Simulation summary

Formula	Symmetry	System	Method	Computed band gap [eV]	expt.
barium strontium tantalum oxide Ba3SrTa2O9	P6_3/m	at a pressure of 3 GPa	HSE	5.76	-
CoPtNi2Si5	Imm2	+4.5% biaxial strain in the (001) plane, other dimensions held	r²SCAN	0.00	-
lakargiite (CaZrO3)	-	-	GGA-PBEsol	4.02	-
ZrMo2O8	P-3m1	+2% uniaxial strain along [1-100], other dimensions held	vdW-DF-C09	3.11	-
InGa3PAs2Sb	P1	-	HSE	0.91	-
iron nickel phosphide FeNiP	P-62m	-	WC	0.00	-
Sn3Si3N8	C2	ε = +1.5% along [001], all other strain components zero	HSE	2.71	-
C4H11NO2Te	Pmn2_1	at a pressure of 6 GPa	HSE06+D3(BJ)	3.75	-
C14H14N4O4	P-1	(001) in-plane biaxial strain of +3%	HSE06+D3(BJ)	3.09	-
1T-NbS2	-	at a pressure of 0.5 GPa	GFN1-xTB (tight binding)	0.00	NbS2 (2H, P63/mmc) at ambient pressure: band gap 0 eV (a metal, no gap)
Ca2Ti2SnO8	C2/m	-3% uniaxial strain along [001]	DD-RSH-CAM	6.55	-
cesium magnesium zinc arsenide CsMgZn3As3	Pmm2	-	r²SCAN	0.60	-
SnGe3Pb6	I-4m2	-	HSEsol	0.00	-
Au-Ag-Pd-Sn compound AuAgPdSn	Ama2	in the unit cell of AuCuPdSn	GGA-PBEsol	0.00	-
lead oxide Pb3O4	Pbam	(001) in-plane biaxial strain of +0.5%	optB88-vdW	1.20	unstrained Pb3O4 (P42/mbc): band gap 2.1 eV (powder, optical)
scandium indium aluminum nitride Sc2In3AlN6	P3m1	-	HSE	2.14	-